Simulation summary

crystal; space group; system; theory; remark; result; experiment
triclinic tungsten oxytetrachloride; P1̄; -; HSE06+D3(BJ); -; calculated band gap 2.95 eV; -
tetragonal AuSc; P4/nmm; -; PBEsol; -; volume 19.7 Å³ per atom; AuSc (Pm-3m): volume = 19.14 Å³/atom (diffraction)
tetragonal Al₂GaN₄Sc; P4̄2m; -1.5% [001] uniaxial strain; HSE06; -; calculated band gap 4.32 eV; -
Mg3Zn3S2Te4; Cm; -; PBEsol; doubtful; "mean electronic relative permittivity 6.652; long-wavelength refractive index (mean over directions) 2.579"; -
rhombohedral AuH₂Li; R3̄m; -; r2SCAN; -; lowest optical phonon at the zone centre (negative if imaginary) 225.0 cm⁻¹; -
monoclinic Cl₃F₃O₂W₂; Pm; -; HSE06; -; density of states within about 0.4 eV of the Fermi level 0.510 states/eV per atom; -
monoclinic Al₂As₅Ga₂In; Cm; -2.4% (010) biaxial strain; LDA; -; calculated band gap 0.64 eV; -
Sn2GeC5; P3m1; -; PBEsol; -; density of states within about 0.2 eV of the Fermi level 0.050 states/eV per atom; -
cubic F₆GaSc; Fm3̄m; -; GW (G0W0 from HSE06); -; calculated band gap 11.59 eV; -
rhombohedral Be₃MgSeTe₃; R3m; -1.6% [0001] uniaxial strain; HSE06; -; calculated band gap 2.32 eV; -
InAl3AsSb3; R3m; -; PBEsol; without LO-TO splitting; highest zone-center phonon 352 cm⁻¹; -
tetragonal PRh₃Y; I4mm; -; PBEsol; -; bulk modulus 188 GPa; -
BeCdSn2P4; I-4; -; LMBJ; -; calculated band gap 1.45 eV; -
omega-titanium; -; +1.5% [0001] uniaxial strain; r2SCAN; -; volume 17.2 Å³ per atom; unstrained Ti (P63/mmc): volume = 17.66 Å³/atom (diffraction)
orthorhombic AuB₄Ba₂Ir₂Rh; C222; -; r2SCAN; without LO-TO splitting; highest zone-center phonon 638 cm⁻¹; -
tetragonal InMoZn₂; P4/mmm; -; HSE06; -; density of states within about 0.2 eV of the Fermi level 0.499 states/eV per atom; -